According to r2SCAN+D3(BJ), vacancy-ordered double perovskite Cs2TiCl6 has a mean electronic relative permittivity of 3.121, a long-wavelength refractive index (mean over directions) of 1.766 and a birefringence (extraordinary less ordinary index) of 0.000. At the r2SCAN level, monoclinic Sc3BiSe4Te2 [Cm, No. 8] (remark: doubtful) shows a mean electronic relative permittivity of 9.881 and a long-wavelength refractive index (mean over directions) of 3.143. According to PBEsol, rhombohedral InGaB2N4 [R3m, No. 160] (remark: doubtful) has a mean electronic relative permittivity of 6.981 and a long-wavelength refractive index (mean over directions) of 2.642. At the r2SCAN level, Ba7SrSi16 [Pm] (remark: doubtful) shows a mean electronic relative permittivity of 10.45 and a long-wavelength refractive index (mean over directions) of 3.232. At the PBEsol level, monoclinic Cs3RbPd2Te4 [C2, No. 5] (remark: doubtful) shows a mean electronic relative permittivity of 7.534 and a long-wavelength refractive index (mean over directions) of 2.745. At the r2SCAN+D4 level, GaAlN2 [Cm] (+1.5% uniaxial strain along [100]) shows a mean electronic relative permittivity of 4.787 and a long-wavelength refractive index (mean over directions) of 2.188. Experiment gives Al0.5Ga0.5N (alloy, P63mc) an electronic permittivity of 4.4 (film, in the basal plane, infrared ellipsometry). According to PBEsol, Cu3Al2GaS6 [C2/m] has a mean electronic relative permittivity of 7.704 and a long-wavelength refractive index (mean over directions) of 2.776. According to PBEsol, triclinic K3H3BrCl2I3 [P1, No. 1] has a mean electronic relative permittivity of 2.668 and a long-wavelength refractive index (mean over directions) of 1.633.